Calculated properties

Calculations on α-molybdenum monoboride with DFT-PBEsol yield a C33 of 587.5 GPa, a C44 of 227.2 GPa, a ν_H of 0.229, an aggregate compressional wave velocity V_P of 8.431 km s⁻¹, a S-wave velocity of the polycrystalline material of 4.998 km s⁻¹ and a Debye temperature from elastic constants of 760.5 K. As measured, MoB (phase not stated) has a Debye temperature of 553 K (calorimetric, low-temperature specific heat).

With DFT-PBEsol, we obtain for wurtzite zinc(II) sulfide (P63mc) a C33 of 150.7 GPa, a C44 of 28.33 GPa, a ν_H of 0.313, an aggregate compressional wave velocity V_P of 5.431 km s⁻¹, a S-wave velocity of the polycrystalline material of 2.833 km s⁻¹ and a Debye temperature from elastic constants of 352.6 K. In the lab, it shows a C33 of 140 GPa (single crystal, ultrasonic), a C44 of 28.6 GPa and a Poisson's ratio of 0.31 (single crystal). In the lab, ZnS (sphalerite, F-43m) shows a longitudinal speed of sound of 5.38 km/s, a transverse speed of sound of 2.56 km/s and a Debye temperature of 341 K (0 K).

With DFT-PBEsol, we obtain for shandite-type Ni3Pb2Se2 (R-3m) a C33 of 116.1 GPa, a C44 of 37.57 GPa, a ν_H of 0.329, an aggregate compressional wave velocity V_P of 3.329 km s⁻¹, a S-wave velocity of the polycrystalline material of 1.682 km s⁻¹ and a Debye temperature from elastic constants of 213.3 K.

With DFT-PBEsol, we obtain for KAuF4 (potassium tetrafluoroaurate(III)) (I4/mcm) a C33 of 42.96 GPa, a C44 of 11.95 GPa, a ν_H of 0.319, an aggregate compressional wave velocity V_P of 2.739 km s⁻¹, a S-wave velocity of the polycrystalline material of 1.413 km s⁻¹ and a Debye temperature from elastic constants of 182.6 K.

Calculations on wurtzite boron monophosphide (P63mc) with DFT-PBEsol yield a C33 of 465.5 GPa, a C44 of 133.9 GPa, a ν_H of 0.134, a Vickers hardness (empirical model) of 24.79 GPa, an aggregate compressional wave velocity V_P of 11.37 km s⁻¹ and a S-wave velocity of the polycrystalline material of 7.391 km s⁻¹. In experiments on BP (F-43m), the Poisson's ratio is 0.19. In experiments on BP (sphalerite, F-43m), the Knoop hardness is 3200 kgf/mm².

Calculations on MgCN2 (R-3m) with DFT-PBEsol yield a C33 of 387.1 GPa, a C44 of 2.38 GPa and a ν_H of 0.387.

Calculations on zircon lutetium vanadate (P = 6 GPa) with DFT-PBEsol yield a C33 of 352.2 GPa, a C44 of 48.41 GPa, a ν_H of 0.353, an aggregate compressional wave velocity V_P of 6.207 km s⁻¹, a S-wave velocity of the polycrystalline material of 2.957 km s⁻¹ and a Debye temperature from elastic constants of 429.8 K.

With DFT-r2SCAN, we obtain for the zirconium vanadium nitride Zr2VN3 (P-3m1) (remark: doubtful) a C33 of 441.4 GPa, a C44 of 187.2 GPa, a free-carrier plasma energy averaged over all directions of 5.612 eV, an ab-plane unscreened plasma frequency of 5.605 eV, a c-axis Drude plasma frequency of 5.625 eV and a directionally averaged resistivity–mean free path product of 8.602 10⁻¹⁶ Ω m².

With DFT-PBEsol, we obtain for ordered Ge0.25Si0.75 (P3m1) (under biaxial strain of -1% in the (0001) plane) a C33 of 208.1 GPa, a C44 of 45.99 GPa, an E(ε) − E(0) of 2.831 meV atom⁻¹, an average of the two in-plane principal stresses (tension taken as positive) of -2.227 GPa, a ν_H of 0.237 and an aggregate compressional wave velocity V_P of 7.338 km s⁻¹.

With DFT-PBEsol, we obtain for ordered Si0.5Sn0.5 (P3m1) a C33 of 125.3 GPa, a C44 of 33.48 GPa, a ν_H of 0.243, a Vickers hardness (empirical model) of 5.759 GPa, an aggregate compressional wave velocity V_P of 4.980 km s⁻¹ and a S-wave velocity of the polycrystalline material of 2.900 km s⁻¹.

Calculations on TiNb2N3 (P-6m2) with DFT-r2SCAN yield a C33 of 796.4 GPa, a C44 of 157.6 GPa, a free-carrier plasma energy averaged over all directions of 2.703 eV, an ab-plane unscreened plasma frequency of 3.161 eV, a c-axis Drude plasma frequency of 1.390 eV and a directionally averaged resistivity–mean free path product of 21.10 10⁻¹⁶ Ω m².

With DFT-PBEsol, we obtain for SiC (carborundum) (P3m1) a C33 of 501.7 GPa, a C44 of 129.5 GPa, a ν_H of 0.181, an aggregate compressional wave velocity V_P of 11.76 km s⁻¹, a S-wave velocity of the polycrystalline material of 7.340 km s⁻¹ and a Debye temperature from elastic constants of 1092 K. In the lab, SiC (3C, F-43m) shows a Debye temperature of 1200 K (300 K). In the lab, SiC (phase not stated) shows a Poisson's ratio of 0.17 (single crystal), a longitudinal speed of sound of 11800 m/s, or 11.8 km/s (ceramic, 1.8% porosity) and a transverse speed of sound of 7750 m/s, or 7.75 km/s (ceramic, ultrasonic pulse-echo).

Calculations on BaSiF6 (barium silicofluoride) (R-3m) with DFT-r2SCAN yield a C33 of 139.4 GPa, a C44 of 18.56 GPa, a ν_H of 0.301, an aggregate compressional wave velocity V_P of 4.829 km s⁻¹ and a Debye temperature from elastic constants of 364.7 K.

Calculations on β-cristobalite-type GeO2 (I-42d) with DFT-PBEsol yield a C33 of 46.97 GPa, a C44 of 16.68 GPa, a ν_H of 0.235, an aggregate compressional wave velocity V_P of 3.696 km s⁻¹, a S-wave velocity of the polycrystalline material of 2.174 km s⁻¹ and a Debye temperature from elastic constants of 284.0 K. As measured, GeO2 (amorphous) has a Poisson's ratio of 0.192, a longitudinal speed of sound of 3.61 km/s (290 K) and a Debye temperature of 307 K (from elastic constants, sound velocities). As measured, GeO2 (rutile, P42/mnm) has a transverse speed of sound of 4.902 km/s (293 K, Hill average of single-crystal elastic constants, ultrasonic pulse).

With DFT-PBEsol, we obtain for theta-Al2Cu (I4/mcm) (P = 1.5 GPa) a C33 of 205.2 GPa, a C44 of 30.20 GPa, a ν_H of 0.327, an aggregate compressional wave velocity V_P of 6.209 km s⁻¹, a S-wave velocity of the polycrystalline material of 3.149 km s⁻¹ and a Debye temperature from elastic constants of 433.0 K. Experimentally, Al2Cu (I4/mcm) at ambient pressure has a Poisson's ratio of 0.34 and a Debye temperature of 402 K (single crystal, from elastic constants, pulse-echo-overlap elastic constants at 4.2 K).

With DFT-PBEsol, we obtain for B4 magnesium selenide a C33 of 67.70 GPa, a C44 of 13.69 GPa, a ν_H of 0.362, an aggregate compressional wave velocity V_P of 4.518 km s⁻¹, a S-wave velocity of the polycrystalline material of 2.101 km s⁻¹ and a Debye temperature from elastic constants of 237.3 K.